* tetragonal Mg₃TiRh₄ in P4/mmm, no. 123: r2SCAN unit cell dimension a 4.335 Å, lattice constant c 6.208 Å, mass per unit volume 7.577 g/cm³, ⟨dNN⟩ 2.654 Å, min. Mg–1NN distance 2.642 Å, longest center-to-vertex distance in the Mg coordination polyhedron 2.691 Å
* triclinic C₁₁H₁₇NO₃ in P1, no. 1, at p = 2 GPa: rVV10 unit cell dimension a 5.508 Å, lattice parameter b 6.227 Å, lattice constant c 8.129 Å, mass per unit volume 1.473 g/cm³, ⟨dNN⟩ 1.162 Å, min. O–1NN distance 1.375 Å
* gamma-magnesium dihydride in Pbcn, no. 60, uniaxial [010] strain of +1.6%: HSE06 unit cell dimension a 4.445 Å, lattice parameter b 5.483 Å, lattice constant c 4.887 Å, mass per unit volume 1.468 g/cm³, ⟨dNN⟩ 1.911 Å, min. H–1NN distance 1.911 Å; vs experiment: MgH2 (Pbcn): a = 4.521, b = 5.438, c = 4.934 Å (295 K, powder diffraction, on the paper's own axes); unstrained MgH2 (P42/mnm): density 1.45 g/cm³
* NiIrPt in Imma, at 4.5 GPa: PBEsol unit cell dimension a 5.157 Å, lattice parameter b 4.649 Å, lattice constant c 6.687 Å, mass per unit volume 18.48 g/cm³, ⟨dNN⟩ 2.495 Å, average distance from the Ir site to its 6 nearest neighbors 2.466 Å
* triclinic PtS₂Cl₆ in P1̄, no. 2, at p = 1 GPa: r²SCAN+D3(BJ) unit cell dimension a 4.890 Å, lattice parameter b 5.833 Å, lattice constant c 7.835 Å, mass per unit volume 3.711 g/cm³, ⟨dNN⟩ 2.111 Å, min. Pt–1NN distance 2.262 Å; vs experiment: PtS2Cl6 (P-1): a = 4.339, b = 6.821, c = 8.174 Å (on the paper's own axes)
* MgAl2Nb6C3 in Cm, Cm order with 67% unlike pairs: r2SCAN unit cell dimension a 5.385 Å, lattice parameter b 9.324 Å, lattice constant c 7.365 Å, mass per unit volume 6.221 g/cm³, ⟨dNN⟩ 2.359 Å
* orthorhombic InGa₂Sc₃N₆ in Amm2, no. 38, (001) in-plane biaxial strain of -1%: r2SCAN unit cell dimension a 4.521 Å, lattice parameter b 3.557 Å, lattice constant c 19.04 Å, mass per unit volume 5.133 g/cm³, ⟨dNN⟩ 2.054 Å, min. N–1NN distance 1.981 Å
* orthorhombic manganese tetraboride (MnB₄) in Immm, no. 71, (001) in-plane biaxial strain of +1%: PBEsol unit cell dimension a 2.964 Å, lattice parameter b 4.638 Å, lattice constant c 5.343 Å, mass per unit volume 4.439 g/cm³, ⟨dNN⟩ 1.775 Å, min. Mn–1NN distance 2.048 Å; vs experiment: unstrained MnB4 (monoclinic): density 4.45 g/cm³ (theoretical density from lattice)
* triclinic Cu₄In₂Al₂S₆TeSe in P1, no. 1, at p = 1 GPa: HSE06 unit cell dimension a 6.732 Å, lattice parameter b 6.794 Å, lattice constant c 7.836 Å, mass per unit volume 4.590 g/cm³, ⟨dNN⟩ 2.334 Å, min. S–1NN distance 2.261 Å
* tetragonal FeCo₂PtN in P4/mmm, no. 123, at p = 9 GPa: PBEsol unit cell dimension a 3.701 Å, lattice constant c 3.774 Å, mass per unit volume 12.30 g/cm³, ⟨dNN⟩ 2.011 Å, min. Co–1NN distance 1.850 Å, longest center-to-vertex distance in the Co coordination polyhedron 1.850 Å
* orthorhombic YMnC₂ in Cmcm, no. 63, AFM ↑↑↓↓: PBEsol unit cell dimension a 4.255 Å, lattice parameter b 9.193 Å, lattice constant c 4.751 Å, mass per unit volume 6.000 g/cm³, ⟨dNN⟩ 1.841 Å
* trigonal Hf₂NbSe₂Te₄ in P3m1, no. 156, (0001) in-plane biaxial strain of +4.5%: r²SCAN+D3(BJ) unit cell dimension a 3.957 Å, lattice constant c 19.37 Å, mass per unit volume 7.071 g/cm³, ⟨dNN⟩ 2.811 Å, min. Hf–1NN distance 2.710 Å, longest center-to-vertex distance in the Hf coordination polyhedron 2.876 Å
* Cr5Ir in P4/mmm, at 8 GPa: PBEsol unit cell dimension a 2.791 Å, lattice constant c 8.755 Å, mass per unit volume 11.01 g/cm³, ⟨dNN⟩ 2.417 Å, min. Cr–1NN distance 2.376 Å, longest center-to-vertex distance in the Cr coordination polyhedron 2.791 Å
* LaPd2Ga in P63/mmc: r2SCAN unit cell dimension a 4.449 Å, lattice constant c 9.592 Å, mass per unit volume 8.513 g/cm³, ⟨dNN⟩ 2.749 Å
* trigonal Ag₂CuIn in P3m1, no. 156, at p = 12 GPa: r2SCAN unit cell dimension a 2.876 Å, lattice constant c 8.815 Å, mass per unit volume 10.36 g/cm³, ⟨dNN⟩ 2.687 Å, min. In–1NN distance 2.691 Å, longest center-to-vertex distance in the In coordination polyhedron 2.914 Å
* Zr3Ni4Si3Ge in Imm2: r2SCAN unit cell dimension a 3.864 Å, lattice parameter b 12.76 Å, lattice constant c 6.399 Å, mass per unit volume 7.003 g/cm³, ⟨dNN⟩ 2.456 Å, min. Ge–1NN distance 2.411 Å
* orthorhombic Ni₅In₃ in Cmmm, no. 65: r2SCAN unit cell dimension a 6.969 Å, lattice parameter b 8.003 Å, lattice constant c 3.989 Å, mass per unit volume 9.521 g/cm³, ⟨dNN⟩ 2.598 Å, min. Ni–1NN distance 2.563 Å
* AgNi8In3 in R3m, at 10 GPa: r2SCAN unit cell dimension a 4.750 Å, lattice constant c 23.25 Å, mass per unit volume 10.11 g/cm³, ⟨dNN⟩ 2.492 Å, min. Ag–1NN distance 2.761 Å, longest center-to-vertex distance in the Ag coordination polyhedron 2.869 Å
* rhombohedral C₄H₆N₄O₄ in R3̄, no. 148: r²SCAN+D3(BJ) unit cell dimension a 23.03 Å, mass per unit volume 1.794 g/cm³, ⟨dNN⟩ 1.122 Å, min. O–1NN distance 1.026 Å, longest center-to-vertex distance in the O coordination polyhedron 1.259 Å; vs experiment: a = 23.093, c = 6.603 Å (293 K, diffraction)
* HfWTi3C5 in R3m, at 4 GPa: r2SCAN unit cell dimension a 3.096 Å, lattice constant c 37.97 Å, mass per unit volume 8.947 g/cm³, ⟨dNN⟩ 2.178 Å, min. Hf–1NN distance 2.247 Å, longest center-to-vertex distance in the Hf coordination polyhedron 2.259 Å
* monoclinic AuBiTe in C2/c, no. 15, (001) in-plane biaxial strain of +0.8%: HSE06 unit cell dimension a 12.27 Å, lattice parameter b 4.770 Å, lattice constant c 12.75 Å, mass per unit volume 9.878 g/cm³, ⟨dNN⟩ 2.757 Å, min. Au–1NN distance 2.734 Å
* MnFe2Al4 in R-3m, at 5 GPa: PBEsol (remark: doubtful) unit cell dimension a 4.099 Å, lattice constant c 18.36 Å, mass per unit volume 5.120 g/cm³, ⟨dNN⟩ 2.405 Å, min. Mn–1NN distance 2.477 Å, longest center-to-vertex distance in the Mn coordination polyhedron 2.662 Å
* orthorhombic MgSn₂As₂ in Cmc2₁, no. 36, uniaxial [100] strain of +1%: PBEsol unit cell dimension a 4.461 Å, lattice parameter b 16.11 Å, lattice constant c 6.658 Å, mass per unit volume 5.714 g/cm³, ⟨dNN⟩ 2.774 Å, min. As–1NN distance 2.692 Å
* orthorhombic YSCl in Pmmn, no. 59: HSE06+D3 unit cell dimension a 3.995 Å, lattice parameter b 5.334 Å, lattice constant c 7.683 Å, mass per unit volume 3.173 g/cm³, ⟨dNN⟩ 2.672 Å